Measurements on In2O3 (R-3c) find a band gap of 3.0 eV (corundum type, approximate). corundum-type In2O3 (space group R-3c, no. 167) was studied in DFT-LDA, where its calculated band gap equals 0.82 eV.
The (010) surface of Cu2SnS3 (space group Cc) (17.1 Å film) was studied in DFT (PBE) (remark: doubtful: it includes the strain energy of another functional's geometry), where its surface energy equals 0.42 J/m².
Within AM05, a (001)-oriented slab of Fe2Ni3 (approx. thickness: 13 Å, orientation: {110} (parent cubic basis), substitution: Pd for outermost Ni) is found to have a work function of 4.34 eV.
In the lab, CdS (F-43m) shows a formation enthalpy of -147.6 kJ/mol, or -0.7651 eV/atom (powder, 298 K, oxide melt drop solution calorimetry). hawleyite (CdS) was studied in WC, where its formation energy equals -0.66 eV per atom.
Within DFT (PBEsol), Ag(Pd) in kotulskite (PdTe) (space group P6_3/mmc, no. 194) (1 of 16 replaced) is found to have a substitution energy of 0.75 eV.
Experiment gives the (110) surface of Nb (Im-3m) a work function of 4.63 eV ((110) face). The (110) surface of Nb (space group Im-3m) (11.7 Å film) was studied in DFT (PBE), where its work function equals 4.55 eV.
The (11-20) surface of RuCo3Ni2 (space group P3m1) (5.1 Å film) was studied in PET-OMat-S (machine-learned potential), where its surface energy equals 2.50 J/m².
Within DFT (PBE), an isolated sheet of Sn2Ge2SSe3 (space group Pm, no. 6) (1 layer thick) (remark: doubtful) is found to have an electron affinity of 3.88 eV.
C16 Zr2Ni was studied in DFT (r2SCAN), where its density of states within about 0.4 eV of the Fermi level equals 1.068 states/eV per atom.
Within DFT (r2SCAN), HfNbCN (space group R3m) (remark: doubtful: it includes the strain energy of another functional's geometry) is found to have a formation energy of -1.27 eV per atom.
Within DFT (PBE), hexagonal Pd2Ge (space group P-62m, no. 189) is found to have a volume of 15.4 Å³ per atom.
Neutral V(Cu) in Cu2CdSnO4 (space group P312, no. 149) (24-atom simulation cell, with respect to the elemental phases) was studied in MACE-MPA-0 (machine-learned potential), where its formation energy equals 0.88 eV.
Within SevenNet-0 (machine-learned potential), GaAlNP (space group P3m1, no. 156) is found to have a lowest optical phonon at the zone centre (negative if imaginary) of 114.3 cm⁻¹.
Within DFT (PBEsol), Sc(Zr) in ordered Hf0.5Zr0.5O2 (space group P2_1, no. 4) (1 of 4 replaced) (remark: doubtful: it includes the strain energy of another functional's geometry) is found to have a substitution energy of 2.52 eV.
The (11-20) facet of ordered Ga0.8Al0.2As (space group R3m, no. 160) (4.1-Å-thick slab) was studied in DFT (r2SCAN) (remark: doubtful: it includes the strain energy of another functional's geometry), where its surface energy equals 0.58 J/m².
Within PBE+D3(BJ), an isolated sheet of ordered In0.5Ga0.5Se (space group R3m, no. 160) (2-layer) (remark: doubtful) is found to have an ionization energy of 5.75 eV.